HSE06 predicts that C7H8AuBrN2 (space group P-1) has a computed least direct gap of 4.26 eV, a computed band gap with spin-orbit coupling of 4.03 eV and a computed least direct gap with spin-orbit coupling of 4.10 eV.
HSE06 gives C16H12O (space group P-1) a computed least direct gap of 3.91 eV and a computed band gap with spin-orbit coupling of 3.86 eV.
HSE06 gives Na2CdMnCl6 (space group R3) a computed least direct gap of 4.23 eV.
GW (G₀W₀@r2SCAN) predicts that Ba2Al2O5 (space group Imma) has a computed least direct gap of 4.84 eV, a quasiparticle weight at valence top of 0.78, a quasiparticle weight at conduction bottom of 0.85, a computed band gap with spin-orbit coupling of 4.84 eV and a computed least direct gap with spin-orbit coupling of 4.84 eV.
HSE06 gives Rb3CmSb2O6 (space group P-3m1) a computed least direct gap of 3.88 eV and a computed band gap with spin-orbit coupling of 3.23 eV.
HSE06 predicts that Ba(IO3)2·H2O (space group C2/c) has a computed least direct gap of 5.27 eV, a computed band gap with spin-orbit coupling of 5.17 eV and a computed least direct gap with spin-orbit coupling of 5.22 eV.
HSE06 predicts that CsRb2Br3 (space group P-3m1) has a computed least direct gap of 5.52 eV, a computed band gap with spin-orbit coupling of 5.35 eV and a computed least direct gap with spin-orbit coupling of 5.35 eV.
HSE06 gives ordered Ta0.5Nb0.5O2 (space group P2/c) a computed least direct gap of 0.49 eV, a computed band gap with spin-orbit coupling of 0.14 eV and a computed least direct gap with spin-orbit coupling of 0.48 eV.
r2SCAN+U gives manganese(III) carbonate (space group P-1) a computed least direct gap of 1.03 eV.
GW (G₀W₀@r2SCAN) gives cubic strontium germanate a computed least direct gap of 3.31 eV, a quasiparticle weight at valence top of 0.78, a quasiparticle weight at conduction bottom of 0.84, a computed band gap with spin-orbit coupling of 2.57 eV and a computed least direct gap with spin-orbit coupling of 3.29 eV. In experiments on it, the smallest direct gap is 3.5 eV (cubic perovskite) and the band gap is 2.7 eV (cubic perovskite).
HSE06 predicts that K2(SH)(SeH) (space group Pm) has a computed least direct gap of 4.05 eV and a computed band gap with spin-orbit coupling of 3.97 eV.
HSE06 predicts that KNiPO4 (space group R-3) has a computed least direct gap of 5.58 eV.
HSE06 gives Ba2AgInTe5 (space group Cmc21) a computed least direct gap of 0.99 eV, a computed band gap with spin-orbit coupling of 0.88 eV and a computed least direct gap with spin-orbit coupling of 0.90 eV.
GW (G₀W₀@r2SCAN) predicts that ZnInAlTe4 (space group I-4) has a computed least direct gap of 2.24 eV, a quasiparticle weight at valence top of 0.78, a quasiparticle weight at conduction bottom of 0.79, a computed band gap with spin-orbit coupling of 1.95 eV and a computed least direct gap with spin-orbit coupling of 1.98 eV.
r2SCAN+rVV10 predicts that Rb3CeSc3Se8 (space group R-3m) has a computed least direct gap of 1.01 eV.
HSE06 predicts that Li2(N2H4)(BH4)2 (space group P212121) has a computed least direct gap of 7.76 eV and a computed band gap with spin-orbit coupling of 7.74 eV.
HSE06 gives ordered Cs0.5Rb0.5SnAs (space group P3m1) a computed least direct gap of 0.72 eV, a computed band gap with spin-orbit coupling of 0.66 eV and a computed least direct gap with spin-orbit coupling of 0.70 eV.
HSE06 predicts that Co2Ti3Nb(PO4)6 (space group R3) has a computed least direct gap of 1.50 eV.
HSE06 predicts that K3PrBi2Se6 (space group C2/m) (remark: 4f levels left out) has a computed least direct gap of 2.70 eV.
HSE06 gives C4H5AgN2 (space group P21/c) a computed least direct gap of 4.62 eV and a computed band gap with spin-orbit coupling of 4.56 eV.
HSE06 predicts that C9H10O4 (space group P21) has a computed least direct gap of 4.76 eV and a computed band gap with spin-orbit coupling of 4.76 eV.
HSE06 predicts that Ra2MnF6 (space group P-3m1) has a computed least direct gap of 5.40 eV and a computed band gap with spin-orbit coupling of 5.41 eV.
HSE06 gives Fe2HfSnO6 (space group P1) a computed least direct gap of 2.68 eV and a computed band gap with spin-orbit coupling of 2.58 eV.
HSE06 predicts that Tl2Cr2GeSe6 (space group C2/m) has a computed least direct gap of 0.61 eV and a computed band gap with spin-orbit coupling of 0.44 eV.
HSE06 predicts that Sm2UN4 (space group Pbam) (remark: 4f levels left out) has a computed least direct gap of 2.79 eV, a computed band gap with spin-orbit coupling of 2.13 eV and a computed least direct gap with spin-orbit coupling of 2.39 eV.
HSE06 gives Ba2IrO4 (space group P4/mmm) a computed least direct gap of 2.40 eV. In the lab, Ba2IrO4 (I4/mmm) shows a band gap of 0.11 eV (film, 295 K, optical absorption edge).
HSE06 gives C7H2NBr2Cl (space group P21/m) a computed least direct gap of 4.08 eV and a computed band gap with spin-orbit coupling of 4.01 eV.
HSE06 gives strontium thiogallate (space group I422) a computed least direct gap of 4.09 eV and a computed band gap with spin-orbit coupling of 3.87 eV. In the lab, SrGa2S4 (orthorhombic, Fddd) shows a band gap of 4.4 eV.
r2SCAN+U predicts that Mg2Cr2O7 (space group C2/m) has a computed least direct gap of 0.48 eV.
HSE06 gives silicon ditelluride (space group Ibam) a computed least direct gap of 0.90 eV, a computed band gap with spin-orbit coupling of 0.60 eV and a computed least direct gap with spin-orbit coupling of 0.93 eV.
HSE06 predicts that Na3Y3PaS8 (space group R-3m) has a computed least direct gap of 1.74 eV.
HSE06 predicts that C12H9F6N4P (space group P21) has a computed least direct gap of 4.80 eV and a computed band gap with spin-orbit coupling of 4.80 eV.